Computed values

[HSE06+BSE] RbAgC2 in P42/mmc: EB of the lowest-lying direct exciton = 1.104 eV, energy of the lowest optically active exciton = 2.910 eV, 589 nm reflectivity = 12.61 %, n(589 nm) = 2.101
[PET-OMAD-S (machine-learned potential)] Sc2RuAu in P4/mmm: V/N = 17.3 Å^3/atom
[DFT (LDA)] Pd3Ni3GeSi5 in P4mm (remark: doubtful: it includes the strain energy of another functional's geometry): enthalpy of formation = -0.49 eV atom⁻¹
[MACE-MPA-0+D3(BJ) (machine-learned potential)] C5H5N3O in P-1, under 2 GPa: lowest optical phonon frequency at Γ (imaginary shown as negative) = 69.93 1/cm
[DFT (LDA)] D019 Fe3Ge in P63/mmc, -3.6% (0001) biaxial strain: near-Fermi-level density of states (DOS, window half-width ≈ 0.2 eV) = 1.024 states/eV per atom, electron spin polarization in an energy window around EF = 0.35 %, maximum atom-resolved spin moment = 1.585 μB, strain energy = 32.13 meV atom⁻¹, direction-averaged in-plane stress σip (positive for tension) = -15.44 GPa; vs experiment: unstrained Fe3Ge (hexagonal kagome, Mn3Sn type, P63/mmc): ordered moment = 2 μB (for Fe)
[DFT-PBEsol] BaOsF6 in R-3m: net magnetization = 0.25 μB/atom
[GAM] ZnScAlTe4 in I-4 (remark: doubtful: it includes the strain energy of another functional's geometry): enthalpy of formation = -0.28 eV atom⁻¹
[DFT-r2SCAN] LuGaO3 in P63/mmc: crystallographic density Dx = 8.093 g/cc, mean nearest-neighbour (NN) spacing = 1.989 Å, cell length a = 3.442 Å, unit-cell edge length c = 11.71 Å, minimum nearest-neighbour distance for Ga = 1.909 Å; vs experiment: LuGaO3 (phase not stated): density = 8.8 g/cm³
[DFT-HSE06] cadmium iron oxide in Imma: net magnetization = 0.00 μB/atom
[DFT-r2SCAN] Pb2CdSnTe4 in R3m, [0001] axis strained uniaxially by -0.5%: V/N = 32.4 Å^3/atom
[GW (G0W0@PBE)] sellaite (magnesium difluoride), -3% biaxial (001) strain at constant perpendicular cell length: computed energy band gap = 11.96 eV; vs experiment: unstrained MgF2 (P42/mnm): band gap = 12.0 eV
[SCAN] Fe7AlN2 in P4/mmm, on the lattice of Fe7InN2: near-Fermi-level density of states (DOS, window half-width ≈ 0.2 eV) = 0.541 states/eV per atom, electron spin polarization in an energy window around EF = -74.83 %, maximum atom-resolved spin moment = 3.097 μB
[DFT-HSE06] ordered BaSi0.25Ge0.75N2 in P-4: computed lowest direct bandgap = 3.936 eV
[EAM (force field)] Fe6Pt5Ni in Immm, +2% (100) biaxial strain: strain energy = 3.475 meV atom⁻¹, direction-averaged in-plane stress σip (positive for tension) = 1.986 GPa
[RS-DDH] C13H10N4Te5 in C2, +1.5% biaxial (010) strain at constant perpendicular cell length: computed lowest direct bandgap = 2.665 eV
[r²SCAN+D3(BJ)] ordered BCl0.5Br2.5 in Pm, under 4 GPa: V/N = 23.4 Å^3/atom
[DFT-r2SCAN] KNaBeGeCl6 in R3, -1% (0001) biaxial strain: computed lowest direct bandgap = 4.748 eV
[DFT-PBEsol] Ta2N2SO in P-1: V/N = 12.0 Å^3/atom
[PET-OMat-S (machine-learned potential)] VTi2Si3C6 in P3m1: V/N = 11.6 Å^3/atom
[r²SCAN+D3(BJ)] ordered HfS0.5Se1.5 in P3m1, -2% (0001) biaxial strain: cell length a = 3.639 Å, unit-cell edge length c = 12.34 Å, crystallographic density Dx = 7.345 g/cc, mean nearest-neighbour (NN) spacing = 2.604 Å, shortest bond length from S to its first coordination sphere = 2.526 Å, maximum distance from S to its first-shell neighbors = 2.526 Å
[SevenNet-l3i5 (machine-learned potential)] GdGa2Sb in P4/mmm: bulk modulus B0 = 58 GPa
[DFT-PBEsol] NbRuCoAl in Pmmm: near-Fermi-level density of states (DOS, window half-width ≈ 0.2 eV) = 0.698 states/eV per atom, avg. Fermi velocity vF = 3.105 10⁵ m/s, electron spin polarization in an energy window around EF = 39.96 %, modulus of rigidity (Hill average) = 85.17 GPa, VRH-averaged elastic modulus E = 226.1 GPa, maximum atom-resolved spin moment = 0.615 μB
[PET-OMat-S (machine-learned potential)] RuSn8 in P-62m: V/N = 26.2 Å^3/atom
[DFT-r2SCAN] LiMgFeO3 in Imm2, [001] axis strained uniaxially by +1.5% (remark: doubtful): directionally averaged hole effective mass (harmonic mean) = 1.507 m0
[PET-OMat-S (machine-learned potential)] Co3Ir2Si5 in P4/mmm: V/N = 11.8 Å^3/atom
[DFT-r2SCAN] BGa3Al3Sb7 in R3m: cell length a = 4.271 Å, unit-cell edge length c = 73.59 Å, crystallographic density Dx = 4.941 g/cc, mean nearest-neighbour (NN) spacing = 2.583 Å
[SevenNet-0 (machine-learned potential)] PbPtF6 in R-3m: V/N = 14.3 Å^3/atom
[GAM] MgZrGa6 in Cm (remark: doubtful: it includes the strain energy of another functional's geometry): enthalpy of formation = -0.41 eV atom⁻¹
[DFT-r2SCAN] CoNi3TaGe in P3m1: near-Fermi-level density of states (DOS, window half-width ≈ 0.2 eV) = 0.679 states/eV per atom
[HSE06+D3(BJ)] C7H7NO3S in P-1, under 4 GPa: computed lowest direct bandgap = 2.813 eV
[AM05] AgScInAl in Pmmm: V/N = 18.8 Å^3/atom
[Stillinger-Weber (force field)] CdZn6Te7 in R3m (remark: without LO-TO splitting): maximum zone-center phonon frequency (no LO-TO splitting) = 276 1/cm